{"compound": "TaNbP2", "space_group": "P3m1", "method": "PET-MAD-S 1.6 (machine-learned potential)", "lowest Γ-point phonon frequency excluding acoustic modes (imaginary reported as negative) [1/cm]": -61.76}
{"compound": "InGa2B2N5", "space_group": "I-4m2", "method": "LAK", "conduction-band effective mass [m_0]": 0.29}
{"compound": "Li4Ag2ZnGe", "space_group": "R3m", "method": "PW91", "density of states within about 0.2 eV of the Fermi energy [states/eV per atom]": 0.254}
{"compound": "Cu2OS", "space_group": "P21/m", "method": "PBEsol", "calculated band gap Eg [eV]": 0.00}
{"compound": "InCrO3", "space_group": "Pna21", "system": "(100) in-plane biaxial strain of +2.4%", "method": "HSE03", "total magnetic moment per atom [μB per atom]": 0.60}
{"compound": "reidite (zirconium orthosilicate)", "method": "WC", "calculated band gap Eg [eV]": 4.04, "lab value": "ZrSiO4 (body-centred tetragonal, I41/amd): band gap = 6.5 eV (approximate experimental value)"}
{"compound": "alpha-lithium aluminum oxide", "space_group": "R-3m", "system": "(0001) in-plane biaxial strain of -0.75%", "method": "PBEsol+D3(BJ)", "mean atomic volume [A^3/atom]": 7.9, "lab value": "unstrained LiAlO2 (P41212): volume = 10.43 Å³/atom (345 K, diffraction)"}
{"compound": "HfTi3O8", "space_group": "C2/m", "system": "(100) in-plane biaxial strain of -1%", "method": "PET-MAD-S 1.6 (machine-learned potential)", "mean atomic volume [A^3/atom]": 10.8}
{"compound": "Fe2Mn3Ni3", "space_group": "P-4m2", "system": "lattice parameters set to Fe2Pt3Ni3 values", "method": "vdW-DF-cx", "density of states within about 0.2 eV of the Fermi energy [states/eV per atom]": 1.254, "spin polarisation in the vicinity of the Fermi level [%]": -17.83, "maximum local spin moment [μ_B]": 3.235}
{"compound": "GeSi4C5", "space_group": "R3m", "method": "WC", "conduction-band effective mass [m_0]": 0.30}
{"compound": "SbInSe2Te", "system": "ultrathin sheet", "method": "PBE", "work function Φ [eV]": 5.52}
{"compound": "ScInAlGaN4", "space_group": "Imma", "method": "PET-OMat-S (machine-learned potential)", "mean atomic volume [A^3/atom]": 10.7}
{"compound": "Pb2HfSnO6", "space_group": "P4/mmm", "method": "PBEsol", "remark": "doubtful", "hole effective mass (harmonic mean over directions) [m_0]": 1.624}
{"compound": "TiWO5", "space_group": "I4mm", "method": "r2SCAN", "conduction-band effective mass [m_0]": 0.41}
{"compound": "FeSnN2", "space_group": "P3m1", "method": "rev-vdW-DF2", "mean atomic volume [A^3/atom]": 13.1}
{"compound": "magnesium tantalate", "space_group": "P42/mnm", "system": "under 4 GPa pressure", "method": "PBEsol", "lowest Γ-point phonon frequency excluding acoustic modes (imaginary reported as negative) [1/cm]": 40.82, "mean electronic dielectric constant ε∞": 5.175, "long-wavelength index of refraction (isotropic average)": 2.275, "signed birefringence (nε − nω)": 0.106, "lab value": "MgTa2O6 (P42/mnm) at ambient pressure: refractive index = 2.18 (along c, direct focusing in a polarizing microscope)"}
{"compound": "L12 Fe3Pd", "space_group": "Pm-3m", "method": "SevenNet-l3i5 (machine-learned potential)", "modulus of rigidity (Hill average) [GPa]": 24.81, "aggregate Young's modulus Y (VRH) [GPa]": 70.34, "elastic modulus C11 [GPa]": 151.0, "elastic modulus C12 [GPa]": 138.6, "elastic modulus C44 [GPa]": 56.34, "Poisson's ratio from the Hill-averaged bulk and shear moduli": 0.418}
{"compound": "B2 AuZn", "space_group": "Pm-3m", "system": "under 10 GPa pressure", "method": "LDA", "density of states within about 0.2 eV of the Fermi energy [states/eV per atom]": 0.220, "average electron speed at the Fermi level [10⁵ m/s]": 15.49}
{"compound": "Ta3VO10", "space_group": "Pm", "system": "on the lattice of Ta3NbO10", "method": "LDA", "conduction-band effective mass [m_0]": 2.49}
{"compound": "Mo3Ir", "space_group": "Pm-3n", "system": "-1.2% biaxial strain in the (001) plane", "method": "PBE", "density of states within about 0.2 eV of the Fermi energy [states/eV per atom]": 1.145}
{"compound": "Hg2SSe", "space_group": "P-4m2", "method": "Stillinger-Weber (force field)", "lowest Γ-point phonon frequency excluding acoustic modes (imaginary reported as negative) [1/cm]": 69.80}
{"compound": "ScAlN2", "space_group": "P3m1", "method": "HSE06+D3(BJ)", "calculated Eg^dir [eV]": 4.421}
{"compound": "B6N5P", "space_group": "Cm", "system": "-1% biaxial strain in the (010) plane", "method": "GFN1-xTB (tight binding)", "conduction-band effective mass [m_0]": 1.39}
{"compound": "W2MoO9", "space_group": "Cmmm", "system": "(001) in-plane biaxial strain of -1.5%", "method": "r2SCAN", "strain energy per atom [meV/atom]": 10.96, "⟨σ∥⟩ (tension positive) [GPa]": -7.593}
{"compound": "Fe3NiB2", "space_group": "Fmm2", "method": "AM05", "total magnetic moment per atom [μB per atom]": 0.91}
{"compound": "CuGaCl4", "space_group": "P2/m", "method": "LDA", "remark": "doubtful: it includes the strain energy of another functional's geometry", "enthalpy of formation [eV atom⁻¹]": -1.00}
{"compound": "LaPdGa6", "space_group": "P4/mmm", "system": "(110) in-plane biaxial strain of -1.2%", "method": "PET-OMAD-S (machine-learned potential)", "strain energy per atom [meV/atom]": 1.493, "⟨σ∥⟩ (tension positive) [GPa]": -1.071}
{"compound": "potassium hexafluoronickelate", "space_group": "Fm-3m", "method": "CHGNet 0.3.0 (machine-learned potential)", "longitudinal acoustic velocity (polycrystalline average) [km/s]": 3.496, "speed of sound (shear waves, polycrystal) [km/s]": 1.852, "elastic Debye temperature θD [K]": 247.9}
{"compound": "1T-tantalum diselenide", "method": "rev-vdW-DF2", "lowest Γ-point phonon frequency excluding acoustic modes (imaginary reported as negative) [1/cm]": 149.9}
{"compound": "La5Pb3Br", "space_group": "P63/mcm", "system": "lattice parameters set to La5Pb3Cl values", "method": "PET-OMat-S (machine-learned potential)", "lowest Γ-point phonon frequency excluding acoustic modes (imaginary reported as negative) [1/cm]": 34.11}
{"compound": "CrFeCl4", "space_group": "Cm", "system": "+2.4% biaxial strain in the (001) plane", "method": "r²SCAN+rVV10", "density of states within about 0.2 eV of the Fermi energy [states/eV per atom]": 0.564, "spin polarisation in the vicinity of the Fermi level [%]": -58.46, "maximum local spin moment [μ_B]": 3.747}
{"compound": "Ta2NbC2Si", "space_group": "I4mm", "method": "MACE-MPA-0 (machine-learned potential)", "mean atomic volume [A^3/atom]": 14.0}